First-principles data

Formula, Space group, Method, Isotropic Eliashberg T_c (r2SCAN) [K], measured
Ir2LaGe2, P4/nmm, isotropic Eliashberg theory in r2SCAN, 1.8, superconducting temperature 1.5 K
AlTiGe, I41/amd, isotropic Eliashberg theory in r2SCAN, 0.0, -
Al7Sr2Ge, P4mm, isotropic Eliashberg theory in r2SCAN, 0.9, -
In7Pt3, Im-3m, isotropic Eliashberg theory in r2SCAN, 0.0, -
Pt7CdSb2, I4/mmm, isotropic Eliashberg theory in r2SCAN, 0.0, -
Ni3PtSi4, P21/m, isotropic Eliashberg theory in r2SCAN, 0.0, -
Pd4Y3, R-3, isotropic Eliashberg theory in r2SCAN, 0.0, -
Y3GeSe2, Immm, isotropic Eliashberg theory in r2SCAN, 0.0, -
SnIrCa, Pnma, isotropic Eliashberg theory in r2SCAN, 0.2, -
Mo4ZrHf, F-43m, isotropic Eliashberg theory in r2SCAN, 0.0, -
ZrSc4N5, I4/m, isotropic Eliashberg theory in r2SCAN, 0.0, -
NbLaSi3, I4mm, isotropic Eliashberg theory in r2SCAN, 10.7, -